Simulation summary

orthorhombic selenium tetrabromide (SeBr₄) in No. 19 by DFT-LDA -> cell volume per atom 26.5 Å³ per atom; vs measured: SeBr4 (P31c): volume = 34.18 Å³/atom (diffraction)
antifluorite Rb2Te in Fm-3m by DFT (PBEsol) -> cell volume per atom 50.1 Å³ per atom